Calculated properties

| formula | symmetry | case | lab value | method | cell volume per atom [Å^3/atom] |
|---|---|---|---|---|---|
| linzhiite (iron disilicide) | - | +1% uniaxial strain along [001] | unstrained FeSi2 (P4/mmm): volume 12.47 Å³/atom (diffraction) | DFT-HSE06 | 12.1 |
| Cu₂ScLaO₂Te₂ | P4mm | - | - | DFT-r2SCAN | 18.7 |
| zirconium niobium vanadium germanide ZrNbV₂Ge₂ | P4mm | - | - | DFT-HSE06 | 15.9 |
| BaCu₂Al intermetallic | R3̄m | +2.25% uniaxial strain along [0001] | - | DFT-r2SCAN | 23.4 |
| TiRhCu intermetallic | C2/c | +3% biaxial strain in the (010) plane | - | DFT-r2SCAN | 14.4 |
| ordered In₀.₂Ga₀.₈N | I4̄m2 | - | - | DFT-r2SCAN | 12.1 |
| Zn₄BeS₃Se₂ | R3m | - | - | DFT-PBEsol | 19.4 |
| scandium hafnium oxide Sc₂Hf₂O₇ | C2/m | - | - | DFT-PBEsol | 14.3 |